Calculated properties

compound & space group & functional & result & measured \\
\hline
ThRhGa & P-62m & r2SCAN meta-GGA & dω_max/dP 3.5 cm-1/GPa; γ$_{i}$ of the highest-frequency mode 2.06; lowest Grüneisen parameter among modes from 50 cm-1 upward 1.3; bulk modulus 125 GPa & - \\
TaVO$_{4}$ & I4$_{1}$md & r²SCAN+U & dω_max/dP 4.4 cm-1/GPa; γ$_{i}$ of the highest-frequency mode 1.20; lowest Grüneisen parameter among modes from 50 cm-1 upward -5.4; bulk modulus 232 GPa & - \\
CsHoSiS$_{4}$ & P2$_{1}$2$_{1}$2$_{1}$ & r²SCAN+rVV10 & dω_max/dP 7.9 cm-1/GPa; γ$_{i}$ of the highest-frequency mode 0.40; lowest Grüneisen parameter among modes from 50 cm-1 upward 0.19; bulk modulus 29 GPa & - \\
Ga$_{2}$AlN$_{3}$ & Imm2 & r2SCAN meta-GGA & dω_max/dP 4.9 cm-1/GPa; γ$_{i}$ of the highest-frequency mode 1.39; lowest Grüneisen parameter among modes from 50 cm-1 upward 0.03; bulk modulus 201 GPa & - \\
Ta$_{3}$Co$_{5}$B$_{2}$ & P4/mbm & r2SCAN meta-GGA & dω_max/dP 4.1 cm-1/GPa; γ$_{i}$ of the highest-frequency mode 1.86; lowest Grüneisen parameter among modes from 50 cm-1 upward 0.8; bulk modulus 258 GPa & - \\
D022 VNi$_{3}$ & I4/mmm & r2SCAN meta-GGA & dω_max/dP 2.3 cm-1/GPa; γ$_{i}$ of the highest-frequency mode 1.96; lowest Grüneisen parameter among modes from 50 cm-1 upward 1.84; bulk modulus 241 GPa & - \\
monoclinic double perovskite Sr$_{2}$HoNbO$_{6}$ & - & r2SCAN meta-GGA & dω_max/dP 5.6 cm-1/GPa; γ$_{i}$ of the highest-frequency mode 1.08; lowest Grüneisen parameter among modes from 50 cm-1 upward 0.37; bulk modulus 151 GPa & - \\
inverse spinel dimagnesium titanate & Imma & r2SCAN meta-GGA & dω_max/dP 4.6 cm-1/GPa; γ$_{i}$ of the highest-frequency mode 1.05; lowest Grüneisen parameter among modes from 50 cm-1 upward 0.15; bulk modulus 160 GPa & Mg2TiO4 (cubic inverse spinel, Fd-3m): bulk modulus 152 GPa (ultrasonic measurements) \\
L12 Ni$_{3}$Cu & - & r2SCAN meta-GGA & dω_max/dP 3.2 cm-1/GPa; γ$_{i}$ of the highest-frequency mode 2.23; lowest Grüneisen parameter among modes from 50 cm-1 upward 1.83; bulk modulus 206 GPa & - \\
CaCu$_{6}$O$_{8}$ & Fm-3m & r2SCAN meta-GGA & dω_max/dP 6.9 cm-1/GPa; γ$_{i}$ of the highest-frequency mode 1.71; lowest Grüneisen parameter among modes from 50 cm-1 upward -0.5; bulk modulus 140 GPa & - \\
Zr2Si & I4/mcm & r2SCAN meta-GGA & dω_max/dP 3.6 cm-1/GPa; γ$_{i}$ of the highest-frequency mode 1.40; lowest Grüneisen parameter among modes from 50 cm-1 upward 1.29; bulk modulus 131 GPa & - \\
ordered Ge$_{0.75}$Si$_{0.25}$ & P-4m2 & r2SCAN meta-GGA & dω_max/dP 5.2 cm-1/GPa; γ$_{i}$ of the highest-frequency mode 1.00; lowest Grüneisen parameter among modes from 50 cm-1 upward -1.1; bulk modulus 78 GPa & - \\
tau-V$_{2}$Co$_{21}$B$_{6}$ & - & r2SCAN meta-GGA & dω_max/dP 4.2 cm-1/GPa; γ$_{i}$ of the highest-frequency mode 1.66; bulk modulus 234 GPa & - \\
LaCo$_{2}$As$_{2}$ & I4/mmm & r2SCAN meta-GGA & dω_max/dP 3.0 cm-1/GPa; γ$_{i}$ of the highest-frequency mode 1.03; lowest Grüneisen parameter among modes from 50 cm-1 upward 0.65; bulk modulus 94 GPa & - \\
CrIr3 & Pm-3m & r2SCAN meta-GGA & dω_max/dP 1.6 cm-1/GPa; γ$_{i}$ of the highest-frequency mode 2.51; lowest Grüneisen parameter among modes from 50 cm-1 upward 2.3; bulk modulus 314 GPa & - \\
w-aluminium nitride & - & r2SCAN meta-GGA & dω_max/dP 3.7 cm-1/GPa; γ$_{i}$ of the highest-frequency mode 1.05; lowest Grüneisen parameter among modes from 50 cm-1 upward 0.01; bulk modulus 210 GPa & bulk modulus 211 GPa (wurtzite) \\
TiNbN$_{2}$ & P4/mmm & r2SCAN meta-GGA & dω_max/dP 3.7 cm-1/GPa; γ$_{i}$ of the highest-frequency mode 2.13; lowest Grüneisen parameter among modes from 50 cm-1 upward 1.23; bulk modulus 310 GPa & - \\
YAg2 & I4/mmm & r2SCAN meta-GGA & dω_max/dP 3.6 cm-1/GPa; γ$_{i}$ of the highest-frequency mode 1.75; lowest Grüneisen parameter among modes from 50 cm-1 upward 1.6; bulk modulus 82 GPa & - \\
ScV$_{2}$Ga$_{4}$ & I4/mmm & r2SCAN meta-GGA & dω_max/dP 5.0 cm-1/GPa; γ$_{i}$ of the highest-frequency mode 1.81; lowest Grüneisen parameter among modes from 50 cm-1 upward 1.1; bulk modulus 108 GPa & - \\
Hf$_{3}$Al$_{2}$ & P4$_{2}$/mnm & r2SCAN meta-GGA & dω_max/dP 4.7 cm-1/GPa; γ$_{i}$ of the highest-frequency mode 1.42; lowest Grüneisen parameter among modes from 50 cm-1 upward 0.8; bulk modulus 122 GPa & - \\
VAu$_{4}$ & I4/m & r2SCAN meta-GGA & dω_max/dP 2.9 cm-1/GPa; γ$_{i}$ of the highest-frequency mode 2.27; lowest Grüneisen parameter among modes from 50 cm-1 upward 2.27; bulk modulus 146 GPa & - \\
Y3Co2Ge4 & C2/m & r2SCAN meta-GGA & dω_max/dP 4.5 cm-1/GPa; γ$_{i}$ of the highest-frequency mode 1.56; lowest Grüneisen parameter among modes from 50 cm-1 upward 0.9; bulk modulus 97 GPa & - \\
Sb$_{2}$O$_{5}$ (diantimony pentoxide) & C2/c & r2SCAN meta-GGA & dω_max/dP 4.3 cm-1/GPa; γ$_{i}$ of the highest-frequency mode 0.75; lowest Grüneisen parameter among modes from 50 cm-1 upward -0.05; bulk modulus 150 GPa & - \\
CaO3 & Aea2 & r2SCAN meta-GGA & dω_max/dP 2.6 cm-1/GPa; γ$_{i}$ of the highest-frequency mode 0.23; lowest Grüneisen parameter among modes from 50 cm-1 upward -1.1; bulk modulus 79 GPa & - \\
mullite-type Bi$_{2}$Al$_{4}$O$_{9}$ & - & r2SCAN meta-GGA & dω_max/dP 5.3 cm-1/GPa; γ$_{i}$ of the highest-frequency mode 0.69; lowest Grüneisen parameter among modes from 50 cm-1 upward -0.9; bulk modulus 122 GPa & bulk modulus 122 GPa (synchrotron powder XRD in diamond anvil cell) \\
Mg$_{2}$NiO$_{3}$ & Immm & r²SCAN+U & dω_max/dP 3.6 cm-1/GPa; γ$_{i}$ of the highest-frequency mode 1.26; lowest Grüneisen parameter among modes from 50 cm-1 upward 0.99; bulk modulus 181 GPa & - \\
Zr3NiO & Cmcm & r2SCAN meta-GGA & dω_max/dP 4.6 cm-1/GPa; γ$_{i}$ of the highest-frequency mode 1.77; lowest Grüneisen parameter among modes from 50 cm-1 upward 1.0; bulk modulus 161 GPa & - \\
Ba$_{2}$V$_{3}$O$_{9}$ & P2$_{1}$ & r²SCAN+U & dω_max/dP 4.3 cm-1/GPa; γ$_{i}$ of the highest-frequency mode 0.23; bulk modulus 49 GPa & - \\
NiNb2O6 & Pbcn & r²SCAN+U & dω_max/dP 3.3 cm-1/GPa; γ$_{i}$ of the highest-frequency mode 0.63; lowest Grüneisen parameter among modes from 50 cm-1 upward -0.54; bulk modulus 166 GPa & - \\
PdPtF6 & R-3 & r2SCAN meta-GGA & dω_max/dP 4.2 cm-1/GPa; γ$_{i}$ of the highest-frequency mode 0.31; lowest Grüneisen parameter among modes from 50 cm-1 upward 0.19; bulk modulus 41 GPa & - \\
BaCuP$_{2}$O$_{7}$ & P-1 & r2SCAN meta-GGA & dω_max/dP 3.8 cm-1/GPa; γ$_{i}$ of the highest-frequency mode 0.18; lowest Grüneisen parameter among modes from 50 cm-1 upward -1.0; bulk modulus 57 GPa & - \\
Ba$_{2}$ZnAs$_{2}$ & Ibam & r²SCAN+rVV10 & dω_max/dP 6.5 cm-1/GPa; γ$_{i}$ of the highest-frequency mode 1.44; lowest Grüneisen parameter among modes from 50 cm-1 upward 0.2; bulk modulus 43 GPa & - \\